First-principles data

Ta [Im-3m], biaxial ε$_{∥}$ = +2%, (001) plane by CHGNet 0.3.0 (machine-learned potential) => energy relative to the unstrained cell 5.440 meV/atom, mean in-plane stress, positive in tension 2.439 GPa
BiAgSr [P6$_{3}$/mmc] by DFT (PBEsol) (remark: doubtful: it includes the strain energy of another functional's geometry) => formation energy -0.61 eV/atom
alpha-Si$_{3}$N$_{4}$ [P31c], -2.4% [0001] uniaxial strain by HSE06@PBE => calculated smallest direct gap 5.838 eV; vs measured: unstrained Si3N4 (P31c): optical gap 5.6 eV (powder, diffuse reflectance edge)
TlV$_{9}$Ge$_{2}$ [Pmmm] by DFT (PBE) => largest spin moment on one atom 0.000 μB
B$_{3}$SbP$_{4}$ [P-4m2] by MACE-MPA-0 (machine-learned potential) => lowest optical phonon at the zone centre (negative if imaginary) -58.62 cm⁻¹
ordered In$_{0.8}$Ga$_{0.2}$As$_{0.2}$Sb$_{0.8}$ [R-3m] by DFT (LDA) => volume 25.1 Å³/atom
NaLuSSe [I4$_{1}$md] by DFT (PBE) => mean electron effective mass 0.37 m_e
Ge$_{2}$InSbTe$_{5}$ [P-3m1], P-3m1 configuration, 33% heteroatomic pairs by r2SCAN+rVV10 (remark: doubtful: it includes the strain energy of another functional's geometry) => formation energy -0.14 eV/atom